When unstrained Ba2O6ScTa (Fm-3m) is measured, the band gap is 4.66 eV (powder, diffuse reflectance). When tetragonal Ba$_{2}$O$_{6}$ScTa (P4/mmm, tetragonal) (+1% biaxial strain in the (110) plane) is calculated with revPBE, the theoretical electronic band gap is 1.17 eV.
When a free-standing 2D crystal of ordered NbSe$_{1.5}$S$_{0.5}$ (+1.5% biaxial strain in its plane) is calculated with r²SCAN, the work function is 5.81 eV.
We ran HSE06@PBE on a free-standing 2D crystal of ordered SnS$_{1.5}$Se$_{0.5}$ (+2% biaxial strain in its plane) and found that its theoretical electronic band gap is 1.90 eV.
In the lab, unstrained SrTiO3 (Pm-3m) shows a volume of 11.91 Å³/atom (diffraction). We ran DFT-LDA on cubic strontium titanium trioxide (-3% uniaxial strain along [001]) and found that its volume is 11.3 Å³ per atom.
We ran MACE-MPA-0 (machine-learned potential) on monoclinic Au$_{2}$Ni$_{5}$ (C2/m, monoclinic) (-1% biaxial strain in the (001) plane) and found that its volume is 12.8 Å³ per atom.
Experimentally, AlAs (cubic, F-43m) has a density of 3.76 g/cm³ (300 K). We ran GGA-PBEsol on wurtzite AlAs (P63mc) and found that its calculated density is 3.685 g/cm^3, its mean nearest-neighbor separation is 2.459 Å, its lattice parameter along the a axis is 4.011 Å, its cell parameter along the c axis is 6.593 Å and its shortest distance between aluminum and a neighbouring atom is 2.459 Å.
We ran optB86b-vdW on tetragonal In$_{2}$S$_{2}$Te (I4$_{1}$md, tetragonal) (remark: doubtful) and found that its m$_{h}$* (harmonic average over directions) is 2.160 m₀.
We ran GGA-PBE on monoclinic Al$_{4}$AsP$_{2}$Sb (Cm, monoclinic) (-1.5% uniaxial strain along [010]) (remark: doubtful) and found that its electron band mass is 0.34 m₀.
We ran DFT-LDA on rhombohedral ordered FeGe$_{0.25}$Si$_{0.75}$ (R3, rhombohedral) and found that its ΔH$_{f}$ is -0.57 eV/atom.
We ran PBEsol+D3(BJ) on orthorhombic ordered AlP$_{0.25}$As$_{0.75}$ (Amm2, orthorhombic) and found that its m$_{h}$* (harmonic average over directions) is 0.264 m₀, its G$_{VRH}$ is 41.08 GPa, its E$_{VRH}$ is 105.3 GPa, its Poisson's ratio from the Hill-averaged bulk and shear moduli is 0.281 and its empirically estimated Vickers hardness is 6.204 GPa.
When orthorhombic Ag$_{6}$GaSb (Pmm2, orthorhombic) (-1.5% uniaxial strain along [100]) is calculated with r²SCAN, the N(E) within ~0.2 eV of E$_{F}$ is 0.278 states/eV per atom, the strain energy is 0.984 meV per atom and the axial stress under uniaxial loading (tensile positive) is -1.047 GPa.
When orthorhombic Ge$_{2}$NbO$_{6}$Zr (Pmm2, orthorhombic) (at 3 GPa) is calculated with PET-MAD-S 1.6 (machine-learned potential), the volume is 13.3 Å³ per atom.
When trigonal Co$_{7}$MgO$_{8}$ (P3m1, trigonal) (+1.5% uniaxial strain along [0001]) is calculated with PBEsol+U (remark: not the ground state), the magnetic moment is 1.31 μB/atom.
We ran GGA-PBE on hexagonal AlGaO$_{6}$Sc$_{2}$ (P-6m2, hexagonal) (+0.8% uniaxial strain along [0001]) and found that its theoretical electronic band gap is 3.25 eV.
When trigonal Pb$_{6}$S$_{5}$Se (P-3m1, trigonal) (+4.5% biaxial strain in the (0001) plane) is calculated with GGA-PBE, the strain energy is 24.96 meV per atom and the average in-plane normal stress (+ tensile, − compressive) is 3.132 GPa.
We ran PBE+U on Li2FeF4 (P4122) and found that its ΔH$_{f}$ is -2.93 eV/atom.